Task: estimate the GGA-PBE result for FeCoPd2 [Fm-3m] (on the lattice of FeCoNi2).
Answer: net magnetic moment 1.2 μB/atom

Q: What does GGA-PBEsol give for CrTi6C4Si [P-6m2]?
A: The net magnetic moment is 0.2 μB/atom.

Q: What does rVV10 give for MnSb2Se4 [C2/m] (spins alternating (001) planes)?
A: The net magnetic moment is 0.0 μB/atom.

Task: estimate the GGA-PBEsol result for Cr3AgN [P-4m2].
Answer: net magnetic moment 0.0 μB/atom

When unstrained LaMn2Si2 (ThCr2Si2 type, I4/mmm) is measured, the saturation moment per atom is 0.616 μB (powder, 4.2 K, at 20 kOe, Faraday method).
Task: estimate the r²SCAN result for LaMn2Si2 [I4/mmm] (+3% biaxial strain in the (001) plane).
Answer: net magnetic moment 0.8 μB/atom

Task: estimate the GGA-PBE result for Nb2WVO8 [Cmm2] (remark: not the ground state).
Answer: net magnetic moment 0.2 μB/atom

Q: What does DFT-LDA give for VSnS4 [P3m1] (-2.25% biaxial strain in the (0001) plane)?
A: The net magnetic moment is 0.2 μB/atom.

Task: estimate the GGA-PBEsol result for LuFe6Ge3Si3 [P-6m2] (spins ferromagnetic).
Answer: net magnetic moment 0.5 μB/atom

Task: estimate the GGA-PBEsol result for Sn2VSiGe4 [Pm] (on the lattice of Sn2PbSiGe4).
Answer: net magnetic moment 0.1 μB/atom

Q: What does r²SCAN give for Ni2ReSn [Fm-3m]?
A: The net magnetic moment is 0.5 μB/atom.

Task: estimate the DFT-LDA result for a freestanding sheet of CrSbS3 (-2.4% biaxial strain in its plane).
Answer: net magnetic moment 0.6 μB/atom

Q: What does GGA-PBEsol give for PtCrO2 [C2/m] (+1.2% uniaxial strain along [001])?
A: The net magnetic moment is 0.0 μB/atom.

Task: estimate the r²SCAN result for Mg3MnZn2O6 [P3m1] (P3m1 order with 12% unlike pairs).
Answer: net magnetic moment 0.4 μB/atom

Task: estimate the optB88-vdW result for Fe2CoPt3Ni2 [Pmmm].
Answer: net magnetic moment 1.3 μB/atom

Q: What does GGA-PBE give for LuMn6Sn4Ge2 [P6/mmm]?
A: The net magnetic moment is 1.0 μB/atom.

Q: What does GGA-PBE give for Zr2FeIr5B2 [P4/mbm]?
A: The net magnetic moment is 0.4 μB/atom.

Q: What does r²SCAN give for SrV2As2O10 [Fdd2]?
A: The net magnetic moment is 0.1 μB/atom.

Q: What does WC give for SrFeCO2 [P4/mmm]?
A: The net magnetic moment is 0.3 μB/atom.

Q: What does DFT-LDA give for LiLaVAs2 [Pmmm] (spins ferromagnetic)?
A: The net magnetic moment is 0.3 μB/atom.

Task: estimate the r²SCAN+rVV10 result for epsilon-HFeO2.
Answer: net magnetic moment 1.2 μB/atom

Measurements on LaMnSi2 (Cmcm) find a net moment of 0.45 μB/atom (extrapolated to infinite field, at 4.2 K, by magnetic measurements, on a polycrystal).
Q: What does AM05 give for LaMnSi2 [Cmcm] (-3% biaxial strain in the (100) plane)?
A: The net magnetic moment is 0.4 μB/atom.

Task: estimate the PW91 result for RbScCuN2 [P-4m2] (+1.8% shear strain between [100] and [001]).
Answer: net magnetic moment 0.0 μB/atom

Q: What does WC give for PtNiO2 [R-3m] (remark: not the ground state)?
A: The net magnetic moment is 0.3 μB/atom.

Task: estimate the GGA-PBE result for WMoCo6 [P-6m2] (-2% uniaxial strain along [11-20]).
Answer: net magnetic moment 0.2 μB/atom

Task: estimate the GGA-PBE result for Nd2O2Se [P-3m1] (-2% biaxial strain in the (0001) plane).
Answer: net magnetic moment 1.2 μB/atom

Task: estimate the GGA-PBEsol result for MnCdNF [P-6m2] (at 5 GPa).
Answer: net magnetic moment 1.2 μB/atom

Q: What does r²SCAN give for LiCoSc2 [Fm-3m] (on the lattice of LiRhSc2)?
A: The net magnetic moment is 0.1 μB/atom.

Task: estimate the r²SCAN result for ZnCuO2 [P4/mmm] (on the lattice of ZnCdO2).
Answer: net magnetic moment 0.2 μB/atom

Q: What does GGA-PBE give for MgCo6As3P [P-6m2]?
A: The net magnetic moment is 0.0 μB/atom.

Q: What does GGA-PBE give for K2OsCl4Br2 [Imm2] (at 2 GPa)?
A: The net magnetic moment is 0.2 μB/atom.

Q: What does DFT-LDA give for Pb2ZrRuO6 [Pmm2]?
A: The net magnetic moment is 0.1 μB/atom.

Experiment gives unstrained NaFeO2 (R-3m) a saturation moment per atom of 1.25 μB (in a saturating field, pulsed-field magnetization to 25 T).
Task: estimate the BLYP result for NaFeO2 [C2/m] (+1.5% biaxial strain in the (001) plane).
Answer: net magnetic moment 0.0 μB/atom